First-principles data

Within the study of a defect (r2SCAN, against HSE06's band edges), an Auᵢ center in ordered Ga₁.₇₅Al₀.₂₅O₃ [P1̄] is found to have a ΔHf of the defect at EF = E_VBM + Eg/2 in its most favorable growth limit of 4.50 eV and a gold interstitial defect formation energy relative to the pure element, with the Fermi level at midgap of 4.50 eV.
Hf₂CuGa₃ [Cm] was studied in r2SCAN+rVV10, where its mass per unit volume equals 10.77 g/cc, its ΔE vs. competing phases equals -4 meV atom⁻¹, its cohesive energy (E_coh) equals 4.94 eV/atom and its density of states at the Fermi energy equals 0.33 per eV per atom.
The (11-20) surface of Mg2IrAl3 [P63/mmc] was studied in r2SCAN meta-GGA, where its surface energy σ equals 1.10 J m⁻².
the Ta₂NiSi₂ (101̄) surface [C2/m] (ISPIN = 1) was studied in r2SCAN meta-GGA, where its vacuum work function equals 4.40 eV.
Within r2SCAN, against HSE06's band edges, a Fe(Al) center in Sr₁₂Al₁₄O₃₃ (S12A7) [I4̄] is found to have a donor level below the CBM of 2.01 eV, an energy of the defect's acceptor level (E_VBM = 0) of 2.74 eV, an ionization energy of the deepest defect level, measured from the nearer band edge of 0.83 eV and a classical capture barrier height in the configuration coordinate diagram of 0.01 eV.
Y₃₆W₅SbO₇₂ [P1̄] was studied in r2SCAN meta-GGA, where its mass per unit volume equals 5.82 g/cc, its ΔE vs. competing phases equals 5 meV atom⁻¹, its cohesive energy (E_coh) equals 7.05 eV/atom and its density of states at the Fermi energy equals 0.20 per eV per atom.
Within HSEsol, Cu8Mg4Ge4SbTe15 [Cm] is found to have a theoretical band gap of 0.00 eV.
Ti2As [I4/mmm] was studied in r2SCAN meta-GGA, where its shear modulus equals 66 GPa and its Young's modulus equals 172 GPa.
Within r2SCAN meta-GGA, Tb₃CoO₆ [Cmc2₁] (remark: 4f moments left out) is found to have a net magnetic moment μ of 0.40 μB/atom.
the TaNi₇ (101̄0) surface [P6̄m2] was studied in r2SCAN meta-GGA, where its surface energy σ equals 2.33 J m⁻².
MnNbSe₅ [P2₁/m] was studied in r2SCAN meta-GGA, where its shear modulus equals 16 GPa and its Young's modulus equals 39 GPa.
Within r2SCAN meta-GGA, the In₃AsS₂ (013) surface [Immm] is found to have a vacuum work function of 4.18 eV.
Within r2SCAN meta-GGA, the (33-1) surface of Ni5Ge3 [C2/c] (no spin) is found to have a vacuum work function of 4.89 eV.
the Sc₆GeS₃ (301̄) surface [P2₁/m] was studied in r2SCAN meta-GGA, where its vacuum work function equals 3.19 eV.
Within vdW-DF-cx, the TiTaSe (001) surface [P4/nmm] is found to have a vacuum work function of 4.12 eV.
CdIn₂SnO₆ [R3] was studied in r2SCAN meta-GGA, where its net magnetic moment μ equals 0.00 μB/atom.
Within HSE06 hybrid DFT, In₁₈Mo₂O₃₀(SO₆) [P3̄] is found to have a theoretical band gap with SOC of 3.00 eV, a mass per unit volume of 6.98 g/cc and a ΔE vs. competing phases of 102 meV atom⁻¹.
Experimentally, Cu3SbS4 (I-42m) has a formation enthalpy of -248 kJ/mol (powder, 298 K, EMF). Within GGA-PBEsol, famatinite Cu₃SbS₄ is found to have an enthalpy of formation of -0.26 eV/atom.
K₂MgTe₂ [Ibam] was studied in derived from HSE06, and from the study of doping limits (r2SCAN+rVV10, against HSE06's band edges), where its width of the Fermi-level window between the doping limits equals 2.80 eV.
Within GGA-PBEsol, ordered TiGe₁.₅Si₀.₅ [Pmma] is found to have a mass per unit volume of 6.20 g/cc, a ΔE vs. competing phases of 16 meV atom⁻¹ and a density of states at the Fermi energy of 0.26 per eV per atom.
Within r2SCAN meta-GGA, Sr₇Mn₄AlSb₄O₂₄ [P1] is found to have a theoretical band gap of 0.00 eV.
DyRhSb [Pnma] was studied in r2SCAN meta-GGA (remark: 4f levels left out), where its theoretical band gap equals 0.00 eV.
V₄C₃H [R3̄m] was studied in r2SCAN meta-GGA, where its enthalpy of formation equals -0.57 eV/atom.
La₃Ir₂B₂N₃ [I4/mmm] was studied in r2SCAN meta-GGA, where its net magnetic moment μ equals 0.00 μB/atom.